LaAuS2 [P21/m, no. 11] (under uniaxial strain of +3.6% in the [100] direction) was studied in GGA-PBEsol, where its longest La bond length in the first coordination shell equals 2.901 angstrom and its mean strain normal to the load axis equals -0.985 %.

Within HSE06 hybrid DFT, hexagonal perovskite Ba5Ta4O15 (+1.6% [1-100] uniaxial strain, lateral dimensions fixed) is found to have a theoretical lowest direct bandgap of 4.650 eV, a strain-induced change in total energy of 2.726 meV/atom and an axial stress under uniaxial loading (tensile positive) of 3.710 GPa.

AgRhCuSi [F-43m, no. 216] (fixed IrRhCuSi cell) was studied in GGA-PBEsol, where its theoretical bandgap energy equals 0.0 eV.

Within r2SCAN meta-GGA, rock-salt InN [Fm-3m] (-2.4% biaxial strain in the (110) plane, other dimensions held) is found to have a frequency of the lowest Γ-point optical mode (negative values denote imaginary frequencies) of 314.5 cm^-1.

Within r2SCAN+D3(BJ), 1T-NbSe2 (under an applied pressure of 2 GPa) (remark: without LO-TO splitting) is found to have a highest optical phonon frequency at Γ of 318 cm^-1.

Within r2SCAN meta-GGA, GaBr2I [P63/mmc, no. 194] (ε_biax = -1% in the (11-20) plane) is found to have a strain-induced change in total energy of 0.330 meV/atom and an average in-plane stress (tensile positive) of -0.123 GPa.

black P [Cmce] (-1.5% uniaxial strain along [100]) was studied in LDA (VWN), where its density of states N(E) averaged over approximately EF ± 0.2 eV equals 0.043 states/eV per atom.

Cd5ZnSSe5 [R3, no. 146] was studied in PET-MAD-S 1.6 (machine-learned potential), where its incompressibility equals 52 GPa.

Within DFT-LDA, ZnRh2Pt [I4/mmm, no. 139] (remark: doubtful: it includes the strain energy of another functional's geometry) is found to have a ΔEf of -0.2 eV/atom.

NiGeSb [R-3m, no. 166] was studied in r2SCAN meta-GGA, where its V/N equals 20 Å³/atom.

Rb2Li2Cd2Se3S [C2, no. 5] was studied in GGA-PBEsol (remark: without LO-TO splitting), where its highest optical phonon frequency at Γ equals 345 cm^-1.

TaMoCo2 [Cmmm, no. 65] was studied in GGA-PBEsol, where its incompressibility equals 262 GPa.

Within GGA-PBEsol, LiInTe2 [P3m1, no. 156] is found to have a V/N of 29 Å³/atom.

Within PET-MAD-S 1.6 (machine-learned potential), SrAgSi [I-4m2, no. 119] is found to have an incompressibility of 54 GPa.

chalcopyrite AgGaS2 [I-42d] was studied in GGA-PBEsol, where its V/N equals 21 Å³/atom. Measurements on it find a volume of 21.15 Å³/atom (diffraction).

Within r2SCAN-L, Pd4CuGaP [P4/mmm, no. 123] is found to have a density of states N(E) averaged over approximately EF ± 0.2 eV of 0.465 states/eV per atom.